When RuAl [Pm, No. 6] is calculated with HSE06, the volume is 13.5 Å³ per atom. In experiments on RuAl (Pm-3m), the volume is 13.39 Å³/atom (diffraction). We ran Hartree-Fock+SOC on Mg2TiO4 [C2/m, No. 12] and found that its volume is 11.5 Å³ per atom.